According to B3LYP, Eu3In2P4 (Pnnm) has a calculated bandgap energy of 0.85 eV. In experiments on Eu3In2P4 (Pnnm), the band gap is 0.5 eV (approximate, from Eg/2kT fit over 130-300 K, resistivity vs temperature).
According to PBEsol-1/2, Cs2Sb (Pnma, no. 62) (on the r2SCAN+rVV10 structure) has a calculated bandgap energy of 0.61 eV.
At the HSE level, La4Cu6MnS10 (P-1) shows a calculated bandgap energy of 2.53 eV.
At the r2SCAN+D3 level, LiCuVO4 (lithium copper vanadate) (Imma, no. 74) shows a calculated bandgap energy of 0.98 eV. In experiments on LiCuVO4 (Imma), the optical gap is 2.15 eV (single crystal, along b, ellipsometry on cooling).
According to PBE0, magnetite (Fe3O4) (Fd-3m) has a calculated bandgap energy of 1.60 eV.
At the CAM-B3LYP level, Ba6SbB3S12 (P21/c) (on the r2SCAN+rVV10 structure) shows a calculated bandgap energy of 6.19 eV.
At the HISS level, zinc-blende indium monoantimonide (F-43m, no. 216) (on the r2SCAN+rVV10 structure) shows a calculated bandgap energy of 0.65 eV. As measured, it has a band gap of 0.17 eV (zincblende, 300 K).
According to HSE06+D3, IrS2 (Pnma) has a calculated bandgap energy of 1.40 eV. Measurements on it find an optical gap of 0.9 eV (orthorhombic, polycrystal, p-type).